Calculated properties

We ran r2SCAN+rVV10 on MgHg10TcSe4S8 (P1) and found that its maximum atomic magnetic moment μ_max is 3.00 μB, its saturation magnetization is 0.00 T, its magnitude of the spin polarisation P at the Fermi energy is 0.00 % and its E(lowest non-FM order) − E(FM) is -24 meV per magnetic atom.
We ran HSE06 with spin-orbit coupling where it matters, over all directions on ZnGeO3 (No. 15) and found that its conduction-band effective mass is 0.31 m0.
We ran r2SCAN+rVV10 on SeO2 (No. 6) and found that its volume is 15.7 Å^3/atom. When SeO2 (P42/mbc) is measured, the volume is 14.65 Å³/atom (173 K, diffraction).
When the (121) surface of CaNbO3 (No. 62) is calculated with DFT-r2SCAN, the surface energy is 1.43 J m-2.
We ran an optimally tuned hybrid (PBE-based) on ordered Mg0.25Zn0.75O (No. 186) and found that its SR exact-exchange weight from optimal tuning is 28.9 % and its Wannier function spread (tuning orbital) is 0.92 Å².
When Mg2Au3TaO6 (No. 12) is calculated with DFT-r2SCAN, the E_f is -1.94 eV/atom.
When CaAs2O6 (No. 162) is calculated with DFT-r2SCAN, the volume is 11.5 Å^3/atom.
We ran DFT-r2SCAN on GaAlTiO5 (Pnma) and found that its volume is 11.6 Å^3/atom.